Simulation summary

DFT (r2SCAN) predicts that the (001) surface of rock-salt InSe (space group Fm-3m) (17.4 Å film) has a work function of 4.3 eV. Experiment gives InSe (R3m) a work function of 4.5 eV ((001) face, XPS secondary-electron cutoff).
MS-B86bl gives a sheet of TaPtSe5 (space group Cmcm) (1 layer) (remark: doubtful) a work function of 5.3 eV.